Within vdW-DF-cx, inverse spinel Ga2CoO4 (space group Imma, no. 74) is found to have a volume of 10 Å³ per atom.
Rb2CO3 (space group P2_1/c, no. 14) was studied in r²SCAN+D3, where its volume equals 17 Å³ per atom. In experiments on Rb2CO3 (P21/c), the volume is 17.97 Å³/atom (diffraction).
calcite-type VBO3 (space group R-3c, no. 167) was studied in r²SCAN+U, where its lattice constant a equals 4.628 Å and its c-axis length equals 14.550 Å. Measurements on it find a = 4.573, c = 14.32 Å (diffraction).
Within PBE+D3, MnPSe3 (space group R-3, no. 148) (remark: D3 may have made this false) is found to have a formation energy from the elements of -0.3 eV per atom.
Within revPBE+D3, orthorhombic Sb2Se3 (remark: the highest of several in any direction) is found to have an ω_LO(q → 0) of 215 1/cm.
Within DFT-HSE06, KF (space group Fm-3m, no. 225) is found to have a lattice constant a of 5.369 Å. In the lab, it shows a = 5.35 Å (single crystal).
chalcopyrite InCuS2 was studied in B3LYP (remark: without LO-TO splitting), where its highest optical phonon frequency at Γ equals 312 1/cm. In the lab, it shows a highest zone-centre phonon of 328 cm⁻¹ (infrared spectroscopy).
Within r²SCANh, α-Zn3P2 is found to have a calculated band-gap energy of 1.2 eV. Experiment gives it a band gap of 1.5 eV.
Within r²SCAN+rVV10, orthorhombic Cr3C2 is found to have a spin magnetic moment μ_S on the chromium atom of 1.58 Bohr magnetons and a spin magnetic moment μ_S on the carbon atom of 0.08 Bohr magnetons.
CdI2-type ZrSe2 was studied in DFT-PBE, where its formation energy from the elements equals -1.4 eV per atom.
MnKCs2F6 (space group Fm-3m, no. 225) was studied in HSE06+D3, where its volume equals 18 Å³ per atom.
ErVO4 (space group I41/amd) was studied in r²SCAN+D4, where its volume equals 13 Å³ per atom. As measured, ErVO4 (I41/amd) has a volume of 13.17 Å³/atom (diffraction).
Within DFT-r2SCAN, CsCl-type IrLu is found to have a lattice constant a of 3.347 Å. Experiment gives it a = 3.33 Å (CsCl type).
alpha-Fe2O3 was studied in PBE+D3, where its formation energy from the elements equals -1.3 eV per atom. Measurements on Fe2O3 (R-3c) find a formation enthalpy of -196.5 kcal/mol (hematite, 298 K).
Within G0W0 from r²SCAN, plus r²SCAN's shift by spin-orbit coupling, Sr2Si5N8 (space group Pmn2_1, no. 31) (on the r2SCAN structure) is found to have a calculated smallest direct gap of 5.10 eV. As measured, it has an optical gap of 4.4 eV (approximate, reflection spectrum).
MoCeO4Cl (space group Pc, no. 7) was studied in vdW-DF-cx, where its volume equals 15 Å³ per atom. When it is measured, the volume is 15.71 Å³/atom (297 K, diffraction).